With B3PW91, we obtain for GaP a calculated smallest valence-to-conduction band gap at the same k-point of 2.733 eV. In the lab, GaP (F-43m) shows a smallest direct gap of 2.74 eV.
Calculations on HfSi3O8 in R3m, rhombohedral with HSE06@PBE yield a calculated smallest valence-to-conduction band gap at the same k-point of 6.172 eV.
Calculations on Sr3Ti2SnO9 in P4/mmm with AM05 yield a calculated smallest valence-to-conduction band gap at the same k-point of 2.257 eV.
Calculations on MgCdHF3 in Cmcm (at 9 GPa) with PBE0@PBE yield a calculated smallest valence-to-conduction band gap at the same k-point of 7.661 eV.
With r2SCAN, we obtain for Ti4PdPt3Sn4 in P-43m a calculated smallest valence-to-conduction band gap at the same k-point of 0.843 eV.
With GFN1-xTB (tight binding), we obtain for diamond (C) a calculated smallest valence-to-conduction band gap at the same k-point of 6.040 eV. In the lab, it shows a smallest direct gap of 7.4 eV (diamond, 300 K).
Calculations on a sheet of HgGeI4 with PW91 yield a calculated smallest valence-to-conduction band gap at the same k-point of 1.473 eV.
Calculations on CsSrClI2 in P4/mmm, tetragonal with HSE06@PBE yield a calculated smallest valence-to-conduction band gap at the same k-point of 5.005 eV.
Calculations on CsI in Pm-3m, cubic (in the unit cell of CsBr) with PBE yield a calculated smallest valence-to-conduction band gap at the same k-point of 4.030 eV. In experiments on unstrained CsI (Pm-3m), the band gap is 6.4 eV.
Calculations on α-quartz SiO2 in P3121 with LDA yield a calculated smallest valence-to-conduction band gap at the same k-point of 5.896 eV. Experiment gives SiO2 (P42/mnm) an optical gap of 8.75 eV (single crystal, 290 K, optical absorption threshold).
Calculations on Cu2HOI in Pnma, orthorhombic with PBE+D4 yield a calculated smallest valence-to-conduction band gap at the same k-point of 0.649 eV.
With r2SCAN, we obtain for TaOBr3 in C2/m, monoclinic a calculated smallest valence-to-conduction band gap at the same k-point of 2.289 eV.
With r²SCAN+D3(BJ), we obtain for BeZnSeTe in P3m1, trigonal a calculated smallest valence-to-conduction band gap at the same k-point of 1.799 eV.
Calculations on a sheet of InCl3 (on the lattice of InBr3) with PBE yield a calculated smallest valence-to-conduction band gap at the same k-point of 3.333 eV.
With GW (G₀W₀@PBE), we obtain for hexagonal ZnS (-2.4% (0001) biaxial strain) a calculated smallest valence-to-conduction band gap at the same k-point of 3.423 eV. Experiment gives unstrained ZnS (2H, P63mc) a band gap of 3.91 eV (2 K, gap at Gamma).
With HSE06@PBE, we obtain for Al3BN4 in P-43m (+1.2% biaxial strain in the (001) plane) a calculated smallest valence-to-conduction band gap at the same k-point of 4.509 eV.
With HSE06@PBE, we obtain for a sheet of GeBiSbTe4 a calculated smallest valence-to-conduction band gap at the same k-point of 1.271 eV.
Calculations on Mg3Zn5O8 in P3m1 (P3m1 order with 38% unlike pairs) with HSE03 yield a calculated smallest valence-to-conduction band gap at the same k-point of 2.795 eV.
With r2SCAN, we obtain for LuGaO3 in P6_3/mmc, hexagonal (in the unit cell of LuAlO3) a calculated smallest valence-to-conduction band gap at the same k-point of 3.597 eV.
With HSE06@PBE, we obtain for pyrite-type MgTe2 in Pa-3, cubic (+1.5% (111) biaxial strain) a calculated smallest valence-to-conduction band gap at the same k-point of 1.833 eV.
With GW (G₀W₀@PBE), we obtain for wurtzite SiGe in P63mc (-2.4% biaxial strain in the (0001) plane, other dimensions held) a calculated smallest valence-to-conduction band gap at the same k-point of 1.323 eV.
Calculations on tetragonal BaO2 in I4/mmm with HSE06 yield a calculated smallest valence-to-conduction band gap at the same k-point of 3.857 eV.
With r2SCAN, we obtain for Cd2ZnTe3 in Imm2, orthorhombic a calculated smallest valence-to-conduction band gap at the same k-point of 1.280 eV.
With PBE, we obtain for Al3Ga3WO12 in R3, rhombohedral (under 3 GPa) a calculated smallest valence-to-conduction band gap at the same k-point of 3.161 eV.
Calculations on ordered Ge1.5Si1.5N4 in C2, monoclinic (-1% (010) biaxial strain) with HSE06@PBE yield a calculated smallest valence-to-conduction band gap at the same k-point of 4.447 eV.
Calculations on BaK2S2 in P-3m1 (+1% uniaxial strain along [11-20], other dimensions held) with B3PW91 yield a calculated smallest valence-to-conduction band gap at the same k-point of 4.300 eV.
Calculations on ScInAlGaO6 in R3, rhombohedral with HSE06 yield a calculated smallest valence-to-conduction band gap at the same k-point of 4.826 eV.
With PBEsol0, we obtain for ZnTiCl6 in R-3, rhombohedral a calculated smallest valence-to-conduction band gap at the same k-point of 3.860 eV.
Calculations on MoSeTe in P6_3mc, hexagonal (+1% (0001) biaxial strain) with GLLB-SC yield a calculated smallest valence-to-conduction band gap at the same k-point of 1.430 eV.
With r2SCAN, we obtain for Ga5AlP6 in Cm (+1.5% biaxial strain in the (001) plane) a calculated smallest valence-to-conduction band gap at the same k-point of 1.688 eV.
With PBEsol, we obtain for Sr3Bi2O8 in R-3m, rhombohedral a calculated smallest valence-to-conduction band gap at the same k-point of 1.183 eV.
With PBE, we obtain for ordered Si2.5Ge0.5N4 in Pm, monoclinic a calculated smallest valence-to-conduction band gap at the same k-point of 4.268 eV.